DFT results

- HfSnGe2O8 in Cmmm: r2SCAN (remark: doubtful: two programs disagree under PBEsol) average lattice thermal conductivity at room temperature 19.28 W/mK, average lattice thermal conductivity of the isotopically pure crystal at room temperature 19.65 W/mK
- fluorite CdF2 in Fm-3m: PET-OMat-S+D3(BJ) (machine-learned potential) average lattice thermal conductivity at room temperature 3.524 W/mK, average lattice thermal conductivity of the isotopically pure crystal at room temperature 3.531 W/mK [experiment: thermal conductivity 4.4 W/(m K) (300 K, steady-state longitudinal heat flow)]
- BN in F-43m: PET-OMAD-S (machine-learned potential) average lattice thermal conductivity at room temperature 797.0 W/mK, average lattice thermal conductivity of the isotopically pure crystal at room temperature 1541 W/mK [experiment: thermal conductivity 740 W/(m K) (cubic, 296 K)]
- 3C-SiC in F-43m, +0.5% biaxial strain in the (110) plane: PET-MAD-S 1.6 (machine-learned potential) average lattice thermal conductivity at room temperature 447.0 W/mK, average lattice thermal conductivity of the isotopically pure crystal at room temperature 508.0 W/mK [experiment: unstrained SiC (β, F-43m): thermal conductivity 4.9 W/(cm K), or 490 W/(m K)]
- zinc-blende ZnS in F-43m, +2% uniaxial strain along [110]: r2SCAN average lattice thermal conductivity at room temperature 32.01 W/mK, average lattice thermal conductivity of the isotopically pure crystal at room temperature 35.52 W/mK [experiment: unstrained ZnS (zincblende, F-43m): thermal conductivity 26.4 W/(m K) (273 K, mineral)]
- Zn2MgO3 in I-4m2, tetragonal: PET-MAD-S 1.6 (machine-learned potential) average lattice thermal conductivity at room temperature 35.24 W/mK, κ_lat ⊥ c at room temperature 39.13 W/mK, average lattice thermal conductivity of the isotopically pure crystal at room temperature 38.32 W/mK
- PdK2Cl4 in P4/mmm, tetragonal: PET-MAD-S 1.6+D3(BJ) (machine-learned potential) average lattice thermal conductivity at room temperature 1.001 W/mK, κ_lat ⊥ c at room temperature 1.002 W/mK, lattice thermal conductivity κL along c at room temperature 1.000 W/mK, average lattice thermal conductivity of the isotopically pure crystal at room temperature 1.009 W/mK
- AlB3N4 in P-4m2, tetragonal, at a pressure of 12 GPa: PET-OMAD-S (machine-learned potential) average lattice thermal conductivity at room temperature 225.9 W/mK, κ_lat ⊥ c at room temperature 268.2 W/mK, lattice thermal conductivity κL along c at room temperature 141.5 W/mK, average lattice thermal conductivity of the isotopically pure crystal at room temperature 249.6 W/mK
- ZnLiNaO2 in P3m1, trigonal: PET-OMat-S (machine-learned potential) average lattice thermal conductivity at room temperature 4.853 W/mK, κ_lat ⊥ c at room temperature 5.663 W/mK, lattice thermal conductivity κL along c at room temperature 3.232 W/mK, average lattice thermal conductivity of the isotopically pure crystal at room temperature 4.920 W/mK
- zinc-blende InSb in F-43m, cubic: PBEsol average lattice thermal conductivity at room temperature 13.99 W/mK, average lattice thermal conductivity of the isotopically pure crystal at room temperature 14.08 W/mK [experiment: thermal conductivity 0.16 W/(cm K) (300 K, lattice part, n-type)]
- ordered Sr0.75Ca0.25Cl2 in Pm-3m, cubic: r2SCAN average lattice thermal conductivity at room temperature 1.448 W/mK, average lattice thermal conductivity of the isotopically pure crystal at room temperature 1.452 W/mK
- GaNaSe2 in P-3m1, trigonal: PBEsol (remark: doubtful: two programs disagree under PBEsol) average lattice thermal conductivity at room temperature 1.937 W/mK, κ_lat ⊥ c at room temperature 2.208 W/mK, average lattice thermal conductivity of the isotopically pure crystal at room temperature 1.947 W/mK
- ZnBaAsF in P4/nmm, tetragonal: PET-MAD-S 1.6 (machine-learned potential) average lattice thermal conductivity at room temperature 4.026 W/mK, κ_lat ⊥ c at room temperature 4.694 W/mK, lattice thermal conductivity κL along c at room temperature 2.691 W/mK, average lattice thermal conductivity of the isotopically pure crystal at room temperature 4.050 W/mK
- In8Bi7P in F-43m: PBEsol (remark: doubtful; metallic, and in good metals electrons carry most of the heat; the lattice part leaves out scattering by electrons, so may be too high) average lattice thermal conductivity at room temperature 1.259 W/mK, average lattice thermal conductivity of the isotopically pure crystal at room temperature 1.259 W/mK
- Al5PSb4 in I-4, -2.4% biaxial strain in the (001) plane: PET-OMAD-S (machine-learned potential) average lattice thermal conductivity at room temperature 20.56 W/mK, κ_lat ⊥ c at room temperature 20.58 W/mK, lattice thermal conductivity κL along c at room temperature 20.52 W/mK, average lattice thermal conductivity of the isotopically pure crystal at room temperature 20.79 W/mK
- ordered MgTe0.5S0.5 in P-4m2, tetragonal: PET-MAD-S 1.6 (machine-learned potential) average lattice thermal conductivity at room temperature 17.08 W/mK, κ_lat ⊥ c at room temperature 18.91 W/mK, lattice thermal conductivity κL along c at room temperature 13.43 W/mK, average lattice thermal conductivity of the isotopically pure crystal at room temperature 18.35 W/mK